Q: What does r²SCAN+rVV10 give for Zr3NbSe8 in R-3m?
A: The V/N is 25.3 Å³/atom.

Task: estimate the r²SCAN+rVV10 result for CrGeS3 in No. 148.
Answer: V/N 19.4 Å³/atom

Task: estimate the r²SCAN result for Cr3RhP4 in No. 6.
Answer: V/N 13.7 Å³/atom

Task: estimate the r²SCAN result for SrAg3In9 in No. 12.
Answer: V/N 24.3 Å³/atom

Task: estimate the r²SCAN result for Ni2PdSn in No. 225.
Answer: V/N 13.7 Å³/atom

Q: What does r²SCAN+U give for Na2Mn(SO4)2·2H2O in P21/c?
A: The V/N is 10.4 Å³/atom.
In the lab, Na2Mn(SO4)2·2H2O (P21/c) shows a volume of 10.52 Å³/atom (diffraction).

Q: What does r²SCAN give for Ca2Al3Si3O13 in P21/m?
A: The V/N is 10.7 Å³/atom.

Task: estimate the r²SCAN result for La2AgAuSi2 in No. 187.
Answer: V/N 23.5 Å³/atom

Task: estimate the r²SCAN+rVV10 result for SmHoBr3 in C2/m.
Answer: V/N 29.9 Å³/atom

Task: estimate the r²SCAN result for Cr3Ga4 in No. 12.
Answer: V/N 15.5 Å³/atom
Experimentally, it has a volume of 14.53 Å³/atom (diffraction).

Q: What does r²SCAN give for Sr2Ca(BO3)2 in R-3m?
A: The V/N is 12.9 Å³/atom.

Task: estimate the r²SCAN+U result for Ca2CoIrO6 in P-1.
Answer: V/N 11.6 Å³/atom

Q: What does r²SCAN give for Ca5Pd2Au in No. 140?
A: The V/N is 26.6 Å³/atom.

Q: What does r²SCAN give for W4Cr3 in No. 191?
A: The V/N is 14.1 Å³/atom.

Task: estimate the r²SCAN+rVV10 result for C18H8Cl4O2 in C2/c.
Answer: V/N 12.0 Å³/atom

Q: What does r²SCAN give for TlBa2NbO6 in No. 87?
A: The V/N is 15.0 Å³/atom.

Task: estimate the r²SCAN result for LaYPt2 in No. 38.
Answer: V/N 23.7 Å³/atom

Task: estimate the r²SCAN+U result for Ni2PtF8 in No. 12.
Answer: V/N 11.8 Å³/atom

Q: What does r²SCAN give for Cs5RbAu2O in I4mm?
A: The V/N is 42.8 Å³/atom.

Q: What does r²SCAN give for Rb2Sr2NpO6 in No. 12?
A: The V/N is 20.0 Å³/atom.

Task: estimate the r²SCAN result for La4AgAu3 in No. 25.
Answer: V/N 28.0 Å³/atom

Task: estimate the r²SCAN+rVV10 result for Hg2SnCl6 in No. 15.
Answer: V/N 29.0 Å³/atom

Q: What does r²SCAN+rVV10 give for Rb4AuI2Cl in P2/m?
A: The V/N is 42.9 Å³/atom.

Q: What does r²SCAN give for BaSb2O6 in No. 70?
A: The V/N is 15.5 Å³/atom.
Measurements on BaSb2O6 (P-31m) find a volume of 15.59 Å³/atom (294 K, diffraction).